crystal  space group  system  theory  remark  result  measured
monoclinic Cl₂PdSe₆  P2₁/c, monoclinic  -  DD-r2SCANH with spin-orbit coupling  -  computed VBM–CBM gap 2.1 eV  -
orthorhombic AsGeRh  Pmn2₁, orthorhombic  -  r2SCAN+rVV10  -  volume per atom 17 A^3/atom  -
SrGa2S4  I-4  -  vdW-DF3-opt2  -  volume per atom 24 A^3/atom  -
ScFeB4  Cmmm  no spin  PBE  -  bulk modulus K 233 GPa  -
Al2SiCN2  P63mc  -  r2SCANh  -  computed direct gap Eg^dir 5.27 eV; D_calc 3.27 g cm⁻³  -
tetragonal Ir₅PbPt₄  P4/mmm, tetragonal  -  PBE  -  total magnetic moment per atom 0.0 μ_B/atom  -
tetragonal Hf₂Rh₂SiTe  P4̄m2, tetragonal  -  HSE06  -  computed VBM–CBM gap 1.3 eV  -
cubic LuRh₄Zn₃  Im3̄m, cubic  -  r2SCAN  -  heat of formation -0.6 eV atom⁻¹  -
orthorhombic Na₃O₄V  Pmn2₁, orthorhombic  -  DD-r2SCANH  -  computed VBM–CBM gap 8.2 eV  -
L10 GaMn  -  -  r2SCAN  -  largest site-resolved magnetic moment 3.44 μB; spontaneous magnetization 0.00 T; magnitude of the spin polarisation P at the Fermi energy 0.0 %; ferromagnetic stabilization energy relative to the lowest competing magnetic order -72.6 meV per magnetic atom  GaMn (L1_0, P4/mmm): saturation magnetisation 0.78 T
orthorhombic FeIrO₈Sr₄  Cmmm, orthorhombic  -  r2SCAN  -  volume per atom 14 A^3/atom  -
rhombohedral C₂EuO₆Rb  R3̄, rhombohedral  U: 5, valence: 3  r2SCAN+U, with Eu³⁺ and U = 5 eV  -  position of the highest occupied 4f level (r2SCAN+U) -4.1 eV; position of the lowest unoccupied 4f level (r2SCAN+U) 1.7 eV  -
cubic CMnRh₃  Pm3̄m, cubic  -  r2SCAN  -  D_calc 9.55 g cm⁻³; ΔE vs. competing phases 54 meV/atom; atomization energy per atom 5.56 eV atom⁻¹; D(EF) 0.40 per eV per atom  -
rhombohedral BBiO₃  R3̄c, rhombohedral  -  r2SCAN  -  volume per atom 13 A^3/atom  BBiO3 (P21/c): volume 13.07 Å³/atom (diffraction)
orthorhombic Sr2Si  Pnma  -  r2SCAN+rVV10  -  D_calc 3.42 g cm⁻³; ΔE vs. competing phases -37 meV/atom; atomization energy per atom 3.38 eV atom⁻¹  -
orthorhombic AuRb₃Sn₄  Pmmn, orthorhombic  -  HSE06  -  computed direct gap Eg^dir 1.14 eV  -
TlCrI3  C2/c  -  r2SCAN  -  D_calc 5.43 g cm⁻³; ΔE vs. competing phases 33 meV/atom; atomization energy per atom 2.51 eV atom⁻¹  -
monoclinic HgO₄Sc₂  C2/m, monoclinic  -  r2SCAN  -  heat of formation -2.9 eV atom⁻¹  -
KLi2MnF6  P-1  -  r2SCAN+U  -  heat of formation -3.0 eV atom⁻¹  -
orthorhombic NaS₃Tl  Cmc2₁, orthorhombic  no spin  r2SCAN+rVV10  -  bulk modulus K 28 GPa  -
PbGeF8  Cmmm  compare: mixture  BEEF-vdW against the same mixture  relaxed again to an a axis 9% longer than its try's  E(compound) − E(competing-phase mixture) in BEEF-vdW -7 meV/atom  -
α-Sb₂Te₃  -  -  r2SCAN with spin-orbit coupling  -  signed inversion gap at the r2SCAN level (positive if normal, negative if inverted) -0.36 eV  -
orthorhombic O₂Rb₂  Immm, orthorhombic  -  DD-r2SCANH with spin-orbit coupling  -  computed VBM–CBM gap 5.6 eV  -
Ni2CoF6  P42/mnm  -  r2SCAN  -  total magnetic moment per atom 0.0 μ_B/atom  -